Calculated properties

MgBa2As2 in Cmc21 by r2SCAN → a-axis length 4.598 Å, b-axis lattice constant 17.39 Å, c 8.193 Å, mass density 4.550 g cm⁻³, average nearest-neighbor distance ⟨d_NN⟩ 2.934 Å, average bond length from Ba to its 7 closest atoms 3.435 Å
Mg2CdS2Se in R3m, pressurized to 2 GPa by evGW0@r2SCAN → calculated band gap E_g 3.22 eV
PbSi2CGe2 in P3m1, +1% biaxial strain in the (11-20) plane by PBEsol+D3(BJ) → calculated band gap E_g 0.00 eV
InAl3P3As in Amm2 by HSE06 → calculated lowest direct bandgap 1.809 eV
Mg3InAlS6 in R3m by B1WC → calculated lowest direct bandgap 1.538 eV
Y4AsP2Se in P2/m, biaxially strained by -1.5% in the (001) plane by PET-OMat-S (machine-learned potential) → lowest zone-center optical phonon frequency (negative if imaginary) 98.60 cm-1
elemental sulfur in C2221 by LDA → volume per atom 21.9 Å³ per atom; vs lab value: S (Fddd): volume = 25.52 Å³/atom (diffraction)
CuMgF4 in P21/c, cell parameters taken from MgAgF4 by SevenNet-l3i5 (machine-learned potential) → lowest zone-center optical phonon frequency (negative if imaginary) 72.82 cm-1
Pt4WHf in Pmmm by rev-vdW-DF2 → electronic DOS in a window of about ±0.2 eV centered on the Fermi energy 0.516 states/eV per atom
TaAg3Se4 in P-43m by r2SCAN → a-axis length 6.231 Å, mass density 5.632 g cm⁻³, average nearest-neighbor distance ⟨d_NN⟩ 2.528 Å
ordered CuSn0.5Ge0.5Te2 in Fmm2, cell parameters taken from Na2SnGeTe4 by MACE-MPA-0 (machine-learned potential) → lowest zone-center optical phonon frequency (negative if imaginary) -78.68 cm-1
Pb2GeTe2F2 in P-4m2 by PBEsol (remark: doubtful: the cell is unstable against strain in DFT) → elastic stiffness constant C11 68.01 GPa, elastic stiffness constant C12 38.01 GPa, elastic stiffness constant C13 39.99 GPa, elastic stiffness constant C33 64.00 GPa, elastic stiffness constant C44 -41.70 GPa
NiRh2MgC in P4/mmm, biaxially strained by -1.6% in the (110) plane by HISS (remark: without LO-TO splitting) → highest phonon wavenumber at q = 0 (without LO–TO splitting) 542 cm-1
SnSrF6 in R-3m by PBEsol (remark: without LO-TO splitting) → highest phonon wavenumber at q = 0 (without LO–TO splitting) 579 cm-1
aluminium nitride in P63/mmc by LDA → volume per atom 8.2 Å³ per atom; vs lab value: AlN (P63mc): volume = 10.43 Å³/atom (diffraction)
AlGa2Pd2 in P-3m1 by PET-OMat-S (machine-learned potential) (remark: without LO-TO splitting) → highest phonon wavenumber at q = 0 (without LO–TO splitting) 282 cm-1
GaAgMgTe3 in Cm by PBEsol → volume per atom 31.1 Å³ per atom
Cu7Si in Fm-3m, +1% strain applied along the [110] axis by PBEsol+D3(BJ) → electronic DOS in a window of about ±0.2 eV centered on the Fermi energy 0.274 states/eV per atom
PtSrBaSi in R3m, cell parameters taken from BaSrPtGe by r2SCAN → bulk resistivity at room temperature 67.2 micro-ohm cm
rutile vanadium(IV) oxide in P42/mnm by PBEsol → net spin moment 0.33 μB per atom
ordered HgSe0.75Te0.25 in R3m, biaxially strained by +1.2% in the (11-20) plane by Stillinger-Weber (force field) → lowest zone-center optical phonon frequency (negative if imaginary) 28.67 cm-1
PdMoZrHf in P4mm by HSE06 → calculated band gap E_g 0.00 eV
ordered CdS0.2Se0.2Te0.6 in R3m, -0.8% strain applied along the [0001] axis by Stillinger-Weber (force field) (remark: without LO-TO splitting) → highest phonon wavenumber at q = 0 (without LO–TO splitting) 338 cm-1
WTa5Ti2 in C2 by LDA → electronic DOS in a window of about ±0.4 eV centered on the Fermi energy 1.302 states/eV per atom
Ti2RuPtGa2 in P-6m2 by LDA (VWN) → calculated band gap E_g 0.00 eV
BiScSr2O6 in R-3, cell parameters taken from Ba2ScBiO6 by HSE06 (remark: without LO-TO splitting) → highest phonon wavenumber at q = 0 (without LO–TO splitting) 671 cm-1
TiCsFrCl6 in F-43m by HSE06 → calculated band gap E_g 3.70 eV
Zn3AgCu2Pd6 in P-1 by r2SCAN+SOC → electronic DOS in a window of about ±0.4 eV centered on the Fermi energy 0.411 states/eV per atom
HfV2TaC4 in Pmm2, on the lattice of TiV2TaC4 by r2SCAN → average nearest-neighbor distance ⟨d_NN⟩ 2.092 Å, mean Hf-site bond distance (CN = 6) 2.185 Å
MgScIrCu in F-43m by r2SCAN → e-ph coupling constant 0.340, electronic mean free path at room temperature 8.451 nm
RuTiC in Pmn21 by r2SCAN → ΔH_f -0.52 eV atom⁻¹
AgEu4As in Cmmm by HSE06+D3(BJ) → near-E_F spin polarization 21.58 %, Hill-averaged shear modulus G_H 19.39 GPa, Young's modulus (Voigt–Reuss–Hill average) 47.11 GPa, maximum atom-resolved spin moment 7.108 Bohr magnetons, Poisson's ratio (Hill) 0.215, longitudinal wave velocity of the polycrystalline aggregate 2.763 km s⁻¹